- Cs2InAlBr4Cl2 (I4/mmm), (100) surface, 7.9 Å film: HSE06@PBE (remark: doubtful: the cells may differ in a second way, such as a distortion that only some of them made, so their differences needn't come from the stated change) calculated minimum direct band gap 4.219 eV
- Al2AsSb (No. 160), (11-20) face, 4.2 Å thin film: DFT (LDA) calculated minimum direct band gap 1.822 eV
- SnPbSTe (R3m): HSEsol calculated minimum direct band gap 0.594 eV
- indium monotelluride (No. 160), two-dimensional (2D) nanosheet, 1 monolayer: hybrid DFT (HSE06) calculated minimum direct band gap 2.401 eV [experiment: InTe (P63/mmc): band gap 1.8 eV (film, 2 layers, scanning tunnelling spectroscopy)]